First-principles data

We ran PBE on hexagonal ordered InGa$_{0.5}$Al$_{0.5}$O$_{3}$ (space group No. 187) (-0.5% isotropic strain within the (0001) plane) and found that its cell length a is 3.312 Å, its c lattice constant is 12.18 Å, its calculated density is 6.061 g/cm^3, its average nearest-neighbour interatomic distance is 1.983 Å, its shortest Al–neighbor distance in the first coordination shell is 1.893 Å and its distance from aluminum to the furthest atom in its first coordination sphere is 1.912 Å.
We ran LDA on SrCaZr2O6 (space group Imm2) (at 10 GPa) and found that its cell length a is 5.607 Å, its b is 7.830 Å, its c lattice constant is 5.630 Å, its calculated density is 5.457 g/cm^3, its average nearest-neighbour interatomic distance is 2.094 Å and its shortest O–neighbor distance in the first coordination shell is 2.037 Å.
We ran r2SCAN on rhombohedral ordered MgSn$_{0.5}$Ge$_{0.5}$O$_{3}$ (space group No. 146) and found that its cell length a is 5.113 Å, its c lattice constant is 13.75 Å, its calculated density is 5.376 g/cm^3 and its average nearest-neighbour interatomic distance is 1.948 Å.
We ran PBE on KNaCo4Se4 (space group C2/m) (-0.75% biaxial strain in the (001) plane) and found that its cell length a is 13.33 Å, its b is 3.835 Å, its c lattice constant is 7.743 Å, its calculated density is 5.352 g/cm^3, its average nearest-neighbour interatomic distance is 2.523 Å and its shortest Co–neighbor distance in the first coordination shell is 2.332 Å.
When TiRuP (space group P-62m) (at 2 GPa) is calculated with PBEsol, the cell length a is 6.182 Å, the c lattice constant is 3.619 Å, the calculated density is 7.483 g/cm^3 and the average nearest-neighbour interatomic distance is 2.433 Å. Measurements on TiRuP (ordered Fe2P type, P-62m) at ambient pressure find a = 6.325, c = 3.542 Å.
We ran PBE on rhombohedral ordered LiTa$_{0.5}$Nb$_{0.5}$O$_{3}$ (space group No. 148) (+2.4% axial strain in the [1-100] direction) and found that its cell length a is 5.301 Å, its c lattice constant is 13.75 Å, its calculated density is 5.790 g/cm^3, its average nearest-neighbour interatomic distance is 2.001 Å, its shortest Ta–neighbor distance in the first coordination shell is 1.996 Å and its distance from tantalum to the furthest atom in its first coordination sphere is 2.007 Å.
When NiMgSiO$_{4}$ olivine is calculated with PBE+U, the cell length a is 10.20 Å, the b is 6.018 Å and the c lattice constant is 4.794 Å.
We ran PBEsol on orthorhombic ordered Zr$_{0.5}$Ti$_{0.5}$TaSi$_{2}$ (space group No. 47) (P = 3 GPa) and found that its cell length a is 3.604 Å, its b is 4.527 Å, its c lattice constant is 7.508 Å, its calculated density is 8.315 g/cm^3, its average nearest-neighbour interatomic distance is 2.580 Å and its shortest Ta–neighbor distance in the first coordination shell is 2.582 Å.
When Mg4Zn3O7 (space group R-3m) (+0.75% uniaxial strain along [0001]) is calculated with PBEsol, the cell length a is 2.998 Å, the c lattice constant is 51.55 Å, the calculated density is 5.034 g/cm^3, the average nearest-neighbour interatomic distance is 2.112 Å, the shortest O–neighbor distance in the first coordination shell is 2.101 Å and the distance from oxygen to the furthest atom in its first coordination sphere is 2.143 Å.
We ran PBE on Co5Ge3C (space group P63/mcm) and found that its cell length a is 6.764 Å and its c lattice constant is 5.190 Å.
When rhombohedral Cu$_{4}$Fe (space group No. 166) is calculated with PBE, the cell length a is 2.551 Å, the c lattice constant is 31.76 Å, the calculated density is 8.627 g/cm^3 and the average nearest-neighbour interatomic distance is 2.551 Å.
We ran r2SCAN+rVV10 on hexagonal GaBN$_{2}$ (space group No. 189) (P = 0.5 GPa) and found that its cell length a is 4.925 Å, its c lattice constant is 6.343 Å, its calculated density is 4.058 g/cm^3, its average nearest-neighbour interatomic distance is 1.558 Å, its shortest Ga–neighbor distance in the first coordination shell is 1.771 Å and its distance from gallium to the furthest atom in its first coordination sphere is 1.912 Å.
We ran PBE on orthorhombic WTiO$_{5}$ (space group No. 38) (+2.4% isotropic strain within the (010) plane) and found that its cell length a is 3.878 Å, its b is 3.778 Å, its c lattice constant is 13.15 Å, its calculated density is 5.372 g/cm^3, its average nearest-neighbour interatomic distance is 1.914 Å and its shortest W–neighbor distance in the first coordination shell is 1.823 Å.
We ran PBE on tetragonal BaFe2As2 (space group I4/mmm) (-0.5% biaxial strain in the (001) plane) (remark: doubtful) and found that its cell length a is 3.943 Å, its c lattice constant is 12.67 Å, its calculated density is 6.724 g/cm^3, its average nearest-neighbour interatomic distance is 2.535 Å, its shortest Fe–neighbor distance in the first coordination shell is 2.318 Å and its distance from iron to the furthest atom in its first coordination sphere is 2.318 Å. Experimentally, unstrained BaFe2As2 (I4/mmm) has a = 3.963 Å.
When niobium indium carbide MAX phase (space group No. 194) is calculated with PBE, the cell length a is 3.190 Å, the c lattice constant is 14.49 Å, the calculated density is 8.133 g/cm^3 and the average nearest-neighbour interatomic distance is 2.406 Å. As measured, it has a = 3.17, c = 14.37 Å and a density of 8.3 g/cm³ (theoretical density from lattice parameters).
When AlNb$_{4}$C$_{3}$ MAX phase is calculated with r2SCAN, the cell length a is 3.142 Å, the c lattice constant is 24.26 Å, the calculated density is 6.962 g/cm^3, the average nearest-neighbour interatomic distance is 2.282 Å, the shortest Nb–neighbor distance in the first coordination shell is 2.165 Å and the distance from niobium to the furthest atom in its first coordination sphere is 2.255 Å. In the lab, it shows a = 3.13, c = 24.12 Å and a density of 7.06 g/cm³ (theoretical density from lattice parameters).
When rhombohedral InBSb$_{2}$ (space group No. 160) is calculated with r2SCAN, the cell length a is 4.144 Å, the c lattice constant is 21.20 Å, the calculated density is 5.832 g/cm^3, the average nearest-neighbour interatomic distance is 2.441 Å, the shortest In–neighbor distance in the first coordination shell is 2.722 Å and the distance from indium to the furthest atom in its first coordination sphere is 2.811 Å.
We ran PBEsol on a 2D sheet of ordered Sn$_{0.5}$Ge$_{0.5}$O$_{2}$ (uniaxial strain ε$_{xx}$ = +1.6%, x ∥ shortest lattice vector) and found that its cell length a is 3.080 Å, its b is 5.237 Å, its average nearest-neighbour interatomic distance is 1.965 Å, its thickness d from the bottommost to the topmost atom is 1.976 Å, its shortest Sn–neighbor distance in the first coordination shell is 2.076 Å and its distance from tin to the furthest atom in its first coordination sphere is 2.078 Å.
When A-site-ordered perovskite BiMn$_{4}$Cu$_{3}$O$_{12}$ is calculated with PBE+U, the cell length a is 7.468 Å.
We ran PBEsol on HfZrCN (space group Pm) (+1% uniaxial strain along [010]) and found that its cell length a is 5.599 Å, its b is 3.276 Å, its c lattice constant is 10.72 Å, its calculated density is 10.14 g/cm^3, its average nearest-neighbour interatomic distance is 2.274 Å and its shortest C–neighbor distance in the first coordination shell is 2.266 Å.
When tetragonal NiCoRuSi$_{6}$ (space group No. 107) (P = 3 GPa) is calculated with r2SCAN, the cell length a is 3.751 Å, the c lattice constant is 16.82 Å, the calculated density is 5.433 g/cm^3, the average nearest-neighbour interatomic distance is 2.307 Å, the shortest Co–neighbor distance in the first coordination shell is 2.274 Å and the distance from cobalt to the furthest atom in its first coordination sphere is 2.300 Å.
We ran PBE on orthorhombic ordered Hf$_{0.75}$Zr$_{0.25}$O$_{2}$ (space group No. 25) (+0.8% isotropic strain within the (001) plane) and found that its cell length a is 3.627 Å, its b is 7.251 Å, its c lattice constant is 5.225 Å, its calculated density is 9.121 g/cm^3, its average nearest-neighbour interatomic distance is 2.074 Å and its shortest Zr–neighbor distance in the first coordination shell is 2.084 Å.
When rhombohedral Cu$_{3}$TeS$_{3}$Cl (space group No. 160) is calculated with PBE, the cell length a is 7.438 Å, the c lattice constant is 10.33 Å, the calculated density is 4.527 g/cm^3, the average nearest-neighbour interatomic distance is 2.332 Å, the shortest S–neighbor distance in the first coordination shell is 2.291 Å and the distance from sulfur to the furthest atom in its first coordination sphere is 2.446 Å. Experiment gives it a = 7.361, c = 10.401 Å (293 K, diffraction).
When hexagonal VEuGe$_{3}$ (space group No. 194) is calculated with PBE+U, the cell length a is 6.278 Å and the c lattice constant is 5.727 Å.